Simulation summary

We ran PET-OMat-S (machine-learned potential) on Ni₆GeSi (space group P4/mmm) ((001)-plane biaxial strain: -3.6%, cell clamped out of plane) and found that its energy relative to the unstrained cell is 45.08 meV/atom and its mean in-plane stress, positive in tension is -19.84 GPa.
When a free-standing 2D crystal of GaN is calculated with rSCAN, the electron affinity is 3.15 eV.
When Mg₅HgSe₂Te₄ (space group P3m1) is calculated with PBE, the mean electron mass is 0.11 electron masses.
We ran AM05 on HfZr₄TiN₆ (space group Pm) and found that its density of states within about 0.4 eV of the Fermi level is 0.334 states/eV per atom.
We ran PBE on tetragonal BaTiO₃ (space group P4mm) ((001) in-plane biaxial strain of +1%) and found that its energy relative to the unstrained cell is 1.879 meV/atom and its mean in-plane stress, positive in tension is 2.273 GPa.
When NaLiTa2O6 (space group R3) is calculated with MACE-MPA-0 (machine-learned potential), the elastic constant C44 is 65.39 GPa, the Poisson's ratio (Hill average) is 0.222, the longitudinal speed of sound in a polycrystal is 5.348 km/s, the transverse speed of sound in a polycrystal is 3.197 km/s and the elastic Debye temperature is 463.8 K.
We ran PBE+D3(BJ) on WMoSSe₃ (space group P3m1) and found that its volume is 19.2 Å³ per atom.
When Nb3WO8 (space group C2/m) (-2.25% biaxial strain in the (001) plane, other dimensions held) is calculated with r2SCAN, the mean distance to the nearest neighbour is 1.968 Å, the shortest distance from O to its first shell of neighbours is 1.928 Å and the longest distance from O to its first shell of neighbours is 2.067 Å.
We ran HSE06@PBE on Al₂TaNbO₈ (space group Cm) ((001)-plane biaxial strain: -3%, cell clamped out of plane) and found that its calculated smallest direct gap is 5.273 eV.
We ran MACE-MPA-0 (machine-learned potential) on AlLuTa₂O₈ (space group P2) and found that its lowest optical phonon at the zone centre (negative if imaginary) is 84.64 cm⁻¹.
When MoRhCo₂ (space group P3m1) is calculated with PBEsol, the calculated band gap is 0.00 eV.
We ran MACE-MPA-0 (machine-learned potential) on Cr3Si-type V₃Au and found that its energy of formation is -0.04 eV per atom.
We ran PBE on In₃Al₂As₂Sb₃ (space group Imm2) ((001) in-plane biaxial strain of -2.25%) and found that its energy relative to the unstrained cell is 7.099 meV/atom and its mean in-plane stress, positive in tension is -1.673 GPa.
We ran WC on Sc4In3N7 (space group R-3m) (R-3m order with 29% unlike pairs) and found that its volume is 11.9 Å³ per atom.
We ran mBJ on Zn₅S₄Se (space group I4̄m2) and found that its hole mass (harmonic mean over directions) is 0.594 m_e.
We ran HSE06@PBE on Sr₂NbInO₆ (space group Fm3̄m) and found that its calculated band gap is 5.63 eV.
When GeSi₃C₄ (space group Pmm2) (at a pressure of 1 GPa) is calculated with LDA, the volume is 10.8 Å³ per atom.
We ran PET-OMat-S (machine-learned potential) on Ti₃NbN₄ (space group R3̄m) ((0001)-plane biaxial strain: +4.5%, cell clamped out of plane) and found that its energy relative to the unstrained cell is 69.34 meV/atom and its mean in-plane stress, positive in tension is 22.68 GPa.
We ran r2SCAN on wurtzite CdS (space group P63mc) and found that its mean electron mass is 0.16 electron masses. In the lab, CdS (P63mc) shows an electron mass of 0.21 m_e (average weighted mass).
We ran PBEsol on GeSi₂O₆ (space group C222) ((001) in-plane biaxial strain of +0.8%) and found that its longest distance from Ge to its first shell of neighbours is 1.732 Å and its strain normal to the (001) plane is -1.003 %.
We ran GW (G₀W₀@PBE) on InYAlN₃ (space group P2₁) and found that its calculated smallest direct gap is 3.227 eV.
We ran HSE06@PBE on Cs2Pb2Cl3Br3 (space group Cm) (+1.6% biaxial strain in the (100) plane, other dimensions held) and found that its calculated band gap is 2.34 eV. As measured, unstrained CsPbBr1.5Cl1.5 (alloy, Pnma) has a band gap of 2.6 eV (diffuse reflectance).
When MgZn₄O₅ (space group Cm) ((100) in-plane biaxial strain of -0.5%) is calculated with PET-OMAD-S (machine-learned potential), the energy relative to the unstrained cell is 0.307 meV/atom and the mean in-plane stress, positive in tension is -0.872 GPa.
We ran PBEsol on SnGe₃O₈ (space group C2/m) and found that its hole mass (harmonic mean over directions) is 1.282 m_e.